DFT results

formula & symmetry & measured & method & result \\
\hline
Rb3Sb2Br9 & P-3m1 & a = 7.939, c = 9.718 Å (diffraction) & AM05 & lattice parameter a 7.981 Å; lattice parameter c 9.740 Å \\
ScCu2 intermetallic & I4/mmm & - & r2SCAN+D3 & lattice parameter a 3.241 Å; lattice parameter c 8.272 Å \\
full-Heusler Co2TiGa & - & a = 5.85 Å (Heusler) & r²SCAN & lattice parameter a 5.816 Å \\
KAsSe2 & Cc & - & r²SCAN & lattice parameter a 7.844 Å; b-axis lattice constant 10.763 Å; lattice parameter c 12.763 Å; lattice angle β 107.98 deg \\
tetragonal perovskite lead titanate & - & a = 3.904, c = 4.151 Å (tetragonal) & optB86b-vdW & lattice parameter a 3.896 Å; lattice parameter c 4.208 Å \\
hexagonal tungsten carbide & - & a = 2.906, c = 2.838 Å (hexagonal, X-ray diffraction) & vdW-DF2 & lattice parameter a 2.978 Å; lattice parameter c 2.894 Å \\
L10 NbIr & - & a = 2.848, c = 3.863 Å (diffraction) & rVV10 & lattice parameter a 2.902 Å; lattice parameter c 3.919 Å \\
silver orthoperiodate (Ag5IO6) & R-3c & a = 5.937, c = 32.147 Å (diffraction) & r²SCAN & lattice parameter a 5.900 Å; lattice parameter c 32.557 Å \\